First-principles data

strontium manganese antimonide (SrMn₂Sb₂) (P-3m1, No. 164) / HSE06 hybrid DFT / calculated least direct gap 1.99 eV
antiperovskite Sc3InB (Pm-3m) / PBEsol with the coupling to phonons / Sommerfeld coefficient γ 21.33 mJ/(mol K²)
V₂ZnC MAX phase / r2SCAN meta-GGA / energy of formation -0.43 eV per atom
yttrium monotelluride (P6₃/mmc, No. 194) / r2SCAN meta-GGA / density 6.11 g/cm³ / energy above competing phases -27 meV/atom / cohesive energy 4.75 eV/atom / states at Fermi level 0.40 per eV per atom
sodium silver chloride (Na₃AgCl₄) (Pm-3m, No. 221) / G0W0 with the Bethe-Salpeter equation (from r2SCAN) (remark: estimated for the indirect exciton, with the direct one at 5.03 eV) / calculated optical gap by G0W0 and the Bethe-Salpeter equation 2.80 eV
BaTl2Sb (P4/mmm), wavelength: 633, thickness: 10 / GGA-PBEsol / least plasma energy over polarisations 3.82 eV / reflectance at 633 nm 64 % / plasmonic quality −ε1/ε2 at 633 nm 0.44 / lightness L* 85 / redness a* 0.00 / yellowness b* 1
CsCl-type OsAl / isotropic Eliashberg theory in PBEsol / superconducting temperature by isotropic Eliashberg theory 0.5 K [experiment: superconducting temperature = 0.39 K]
CsHgSbSe₃ (Cmcm, No. 63), gap: own, wavelength: 2000, thickness: 500 / r2SCAN+rVV10 with independent particles and r2SCAN+rVV10's gap / electronic permittivity by independent particles 12.29
lithium orthoniobate (Pmn2₁, No. 31) / HSE06 hybrid DFT / volume 11.2 Å³ per atom [experiment: Li3NbO4 (C2/m): volume = 9.48 Å³/atom (300 K, diffraction)]
BiGaBr4 (C2/m) / r2SCAN+D4 / density 4.96 g/cm³ / energy above competing phases 44 meV/atom
cubic potassium calcium chloride / a fit to the RPA's screening (on r2SCAN's bands) / inverse range of the screening 1.24 Å⁻¹
sodium europium chloride (NaEuCl₄) (P-1, No. 2) / r2SCAN+rVV10 / density 3.49 g/cm³ / energy above competing phases 30 meV/atom / cohesive energy 3.75 eV/atom
calcium technetium silicide (CaTc₂Si₂) (I4/mmm, No. 139) / r2SCAN meta-GGA / energy of formation -0.49 eV per atom
dysprosium zirconium sulfide (Dy₅ZrS₈) (Immm, No. 71), wavelength: 555, thickness: 200 / GGA-PBEsol / redness a* -1 / yellowness b* -21 / chroma C* 21 / share of sunlight that a flat surface absorbs 62 % / transmittance of daylight through a film 200 nm thick 17 % / width of the hyperbolic range of photon energy 0.00 eV
Tl₅Se₂Cl (I4/mcm, No. 140) / r2SCAN+rVV10 / density 8.66 g/cm³ / energy above competing phases 5 meV/atom / cohesive energy 2.94 eV/atom
Ba3InSb3 (C2/m) / BEEF-vdW / net moment 0.00 μB per atom
Hg₂GeSe₄ (I-4, No. 82) / r2SCAN meta-GGA / density-of-states mass of the electrons 0.11 mₑ / electron mass in the lightest direction 0.11 mₑ / electron mass in the heaviest direction 0.13 mₑ / electrons' distance to the next band at their edge 1.69 eV / density-of-states mass of the holes 1.80 mₑ / hole mass in the lightest direction 0.71 mₑ
potassium platinum phosphide (KPtP) (P-6m2, No. 187) / r2SCAN meta-GGA / energy of formation -0.63 eV per atom
Na₂Zr(BO₃)₂ (R-3, No. 148) / r2SCAN meta-GGA / calculated band gap 5.12 eV
Lu(NO₂)Cl₂ (P-1, No. 2) / HSE06 hybrid DFT / calculated least direct gap 4.36 eV
LaOBr₃ (Cmc2₁, No. 36) / r2SCAN+rVV10 with independent particles and HSE06's gap, at long wavelengths / long-wave birefringence by independent particles 0.548 / long-wave refractive index by independent particles 2.04
Ti-Cu-Sn compound TiCuSn (P6₃mc, No. 186) / r2SCAN meta-GGA / density 7.57 g/cm³ / energy above competing phases 8 meV/atom / cohesive energy 4.16 eV/atom / states at Fermi level 0.44 per eV per atom
CuGaSbI (R3m, No. 160) / GGA-PBE / energy of formation -0.11 eV per atom
pyrite-type SiP2 (Pa-3) / linear response in PBEsol / electron-phonon coupling λ 0.18